Computed values

Within HSE06@PBE, SnIn$_{2}$F$_{6}$ (space group Fm$\bar{3}$m, No. 225) is found to have a calculated band gap of 4.1 eV.
Within PET-MAD-S 1.6 (machine-learned potential), Ag$_{2}$SrGeS$_{3}$Se (space group P2, No. 3) is found to have a bulk modulus of 41 GPa.
Within sX-LDA, CdZnSn$_{2}$Te$_{4}$ (space group P3m1, No. 156) (under biaxial strain of +2% in the (0001) plane, other dimensions fixed) is found to have a calculated band gap of 0.4 eV.
Within DFT-r2SCAN, MnFeNi4Ga2 (space group P4/mmm) (+1% uniaxial strain along [001]) is found to have a mean transverse strain of -0.433 %.
PbSnO3 (space group Fd-3m) (at 6 GPa) was studied in DFT-r2SCAN, where its lattice constant a equals 10.48 Å, its density equals 8.627 g/cm³, its mean distance to the nearest neighbour equals 2.143 Å, its shortest distance from O to its first shell of neighbours equals 2.038 Å, its longest distance from O to its first shell of neighbours equals 2.038 Å and its change in volume equals -3.906 %. As measured, PbSnO3 (phase not stated) at ambient pressure has a density of 8.1 g/cm³. As measured, PbSnO3 (Fd-3m) at ambient pressure has a = 10.719 Å (diffraction).
Within DFT-HSE06, Ag2MgS2 (space group P21/c) is found to have a calculated band gap of 1.0 eV.
Within DFT-PBEsol, GaAl$_{6}$ScN$_{8}$ (space group P3m1, No. 156) is found to have an onset of strong absorption (10 per μm) of 3.882 eV, a reflectance at 589 nm of 16.96 %, a refractive index at 589 nm of 2.401, an extinction coefficient at 589 nm of 0.000, a refractive index at 193 nm of 2.864 and an extinction coefficient at 193 nm of 1.282.
Bi$_{4}$Zr$_{5}$ (space group P6$_{3}$/mcm, No. 193) was studied in DFT-r2SCAN, where its volume equals 24 Å³ per atom.